First-principles data

We ran PBE+D3(BJ) on Se7S (Cm) and found that its mean shortest distance from Se to any other atom is 2.435 Å and its mean shortest distance from S to any other atom is 2.303 Å.
When Bi substituting for Si (site 4 of 4) in Ti3PdSi4 (Pm) (12.5% Bi) is calculated with DFT (PBEsol), the DOS within ~0.4 eV of EF is 0.524 states/eV per atom.
When pyrite-type palladium diarsenide (0 0 1) (12.0 Å film) is calculated with DFT (PBEsol), the DOS within ~0.2 eV of EF is 0.267 states/eV per atom.
When a nanosheet of orthorhombic palladium disulfide (2 layers) is calculated with r2SCAN+rVV10, the valence band maximum below the vacuum level is 5.34 eV.
When GeSi2N4 (0 1 0) (P21/m) (4.4 Å film) is calculated with DFT (PBE), the valence band maximum below the vacuum level is 5.89 eV.
When PdPt (1 0 0) (C2/m) (9.1 Å film) is calculated with PET-OMAD-S (machine-learned potential), the E_surf is 1.62 J/m^2.
As measured, the (100) surface of Ga2O3 (C2/m) has an electron affinity of 4 eV (single crystal, (100) face, photoemission spectroscopy). We ran PBE+D4 on monoclinic gallium oxide (1 0 0) (17.9 Å film) and found that its electron affinity χ is 4.77 eV.
When Ga6WZr (C2/m) is calculated with DFT (r2SCAN), the DOS within ~0.4 eV of EF is 0.286 states/eV per atom.
When HfSr2O4 (0 1 0) (Pbam) (5.2 Å film) is calculated with DFT (PBE), the valence band maximum below the vacuum level is 4.03 eV.
When NbTaYLaO8 (P2) is calculated with DFT (PBE), the harmonic mean of the directional hole effective masses is 1.855 m₀.
When a neutral Cd vacancy (site 4 of 4) in Cd4Hg2STe5 (P3m1) (36-atom cell, from the pure elements) is calculated with DFT (PBE), the defect formation enthalpy ΔHf is 2.66 eV.
When ordered Cd0.75Zn0.25Se0.5S0.5 (Pmm2) is calculated with DFT (PBEsol), the formation energy from the elements is -0.61 eV per atom.
When the (110) surface of NbNiSi (F-43m) (4.0 Å film) is calculated with DFT (PBEsol), the DOS within ~0.2 eV of EF is 1.249 states/eV per atom.
When VTi2CN2 (11-20) (P3m1) (4.4 Å film) is calculated with DFT (r2SCAN) (remark: doubtful: it includes the strain energy of another functional's geometry), the E_surf is 3.17 J/m^2.
When BiSbSeTe2 (C2/m) is calculated with PET-OMat-S+D3(BJ) (machine-learned potential), the VRH shear modulus G is 15.36 GPa and the aggregate Young's modulus Y (VRH) is 39.27 GPa.
We ran rev-vdW-DF2 on TaWTe4 (P-6m2) and found that its B0 is 39 GPa.
We ran PET-OMat-S+D3(BJ) (machine-learned potential) on a nanosheet of Zr2HfSe6 (P-31m) (1 layer) and found that its formation energy from the elements is -1.23 eV per atom.
When CdCaF4 (Pmmn) is calculated with hybrid DFT (HSE06), the computed band gap is 6.27 eV.
As measured, Zn2SnO4 (Fd-3m) has an electron affinity of 4.1 eV. When zinc orthostannate (0 1 0) (Pbam) (14.6 Å film) is calculated with DFT (PBE), the electron affinity χ is 4.99 eV.
When neutral V_Ni in B20 nickel monosilicide (32-atom cell, Ni-rich) is calculated with rSCAN (remark: doubtful: it includes the strain energy of another functional's geometry), the defect formation enthalpy ΔHf is 1.06 eV.
We ran GLLB-SC on ordered Sn0.5Si0.5O2 (1 0 0) (P-421m) (8.9 Å film) and found that its computed lowest direct band-gap energy E_dir is 4.474 eV.
When ordered SrZr0.5Ti0.5O3 (Fm-3m) is calculated with SevenNet-0 (machine-learned potential), the atomic volume is 13.5 Å^3/atom.
When In4Al4S3Se5 (Pm) is calculated with HSE06@PBE, the computed band gap is 1.74 eV.
We ran WC on a film with its surfaces parallel to the (111) planes of Ni3Mn (about 8 Å thick, with Co for the outermost Ni) and found that its magnetization M is 1.65 μ_B/atom.
We ran revPBE on a (001) film of CuNi3Sn2 (about 13 Å thick ({001} on the underlying tetragonal axes)) and found that its DOS within ~0.2 eV of EF is 0.753 states/eV per atom.
We ran DFT (LDA) on hcp germanium (0001) (P63/mmc) (7.5 Å film) (remark: doubtful) and found that its DOS within ~0.2 eV of EF is 0.652 states/eV per atom.
We ran PBE+D3 on ordered Mg0.5Cd0.5Te (I-42d) and found that its formation energy from the elements is -0.68 eV per atom.
When As_S in MoSTe (R3m) (25% As) is calculated with LDA (VWN), the computed energy of the lowest unoccupied state relative to the highest occupied state is 0.000 eV.
We ran r2SCAN+D3(BJ) on a nanosheet of TiPBr (P3m1) (5 layers) (remark: doubtful) and found that its WF is 4.12 eV.
When the (110) surface of SnSSe (Imma) (10.6 Å film) is calculated with DFT (PBE), the valence band maximum below the vacuum level is 5.80 eV.
We ran DFT (r2SCAN) on a nanosheet of ferric chloride (remark: not the ground state) and found that its valence band maximum below the vacuum level is 7.79 eV.
When the (010) surface of Ge3Si2C (Cm) (5.4 Å film) is calculated with DFT (PBE), the DOS within ~0.2 eV of EF is 0.390 states/eV per atom.